Calculated properties

We ran MACE-MPA-0 (machine-learned potential) on La5Nb2O12 (space group C2/m) and found that its atomic volume is 16 Å^3/atom.
When Mn3Ir3CrV (space group P-6m2) (under uniaxial strain of +2% in the [11-20] direction) is calculated with r²SCAN-L, the atomic volume is 13 Å^3/atom.
When TaWSe3Te (space group P3m1) is calculated with rVV10, the atomic volume is 23 Å^3/atom.
When delafossite CuGaO2 (space group R-3m) (at 5 GPa) is calculated with PET-OMat-S+D3(BJ) (machine-learned potential), the atomic volume is 11 Å^3/atom. Experiment gives CuGaO2 (R-3m) at ambient pressure a volume of 11.32 Å³/atom (diffraction).
We ran BEEF-vdW on BiLiRb2 (space group Cmcm) and found that its atomic volume is 44 Å^3/atom.
When In2Rh (space group P4/mmm) is calculated with PBEsol, the atomic volume is 21 Å^3/atom.
We ran SevenNet-0 (machine-learned potential) on Hf3SiO8 (space group I-42m) and found that its atomic volume is 11 Å^3/atom.
We ran r2SCAN on La4SeS3Cl4 (space group Pm) and found that its atomic volume is 24 Å^3/atom.
When GaCuBa (space group P-6m2) is calculated with rSCAN, the atomic volume is 27 Å^3/atom.
When Pb8S3SeTe4 (space group R-3m) is calculated with rev-vdW-DF2, the atomic volume is 32 Å^3/atom.
We ran optPBE-vdW on TiZr2HfO8 (space group P-42m) and found that its atomic volume is 11 Å^3/atom.
We ran r²SCAN+D3(BJ) on ZnSrO2 (space group Pnma) (under an applied pressure of 8 GPa) and found that its atomic volume is 12 Å^3/atom. As measured, ZnSrO2 (Pnma) at ambient pressure has a volume of 13.90 Å³/atom (diffraction).